Calculations on monoclinic Cs2La2SSeTe2 [Pm, monoclinic] with DFT (r2SCAN) yield a V/N of 39.0 A^3/atom.
With DFT (PBEsol), we obtain for FrRb2TaTe4 [I-42m] a V/N of 43.7 A^3/atom.
Calculations on monoclinic Al2GaGeRhSc3Sn [Pm, monoclinic] with hybrid DFT (HSE06) yield a V/N of 18.3 A^3/atom.
Calculations on tetragonal BaCo2LaO5 [P4/mmm, tetragonal] with r2SCAN+rVV10 yield a V/N of 13.0 A^3/atom.
With DFT (r2SCAN), we obtain for cubic AuW3 [Pm-3n, cubic] a V/N of 16.0 A^3/atom.
With optB86b-vdW, we obtain for rhombohedral N3Ta2V [R32, rhombohedral] a V/N of 10.1 A^3/atom.
Calculations on monoclinic La3O3Sb [C2/m, monoclinic] with DFT (PBEsol) yield a V/N of 21.5 A^3/atom. Experiment gives it a volume of 22.02 Å³/atom (293 K, diffraction).
Calculations on BaCoSe2O8 [C2/m] with DFT (r2SCAN) yield a V/N of 14.9 A^3/atom.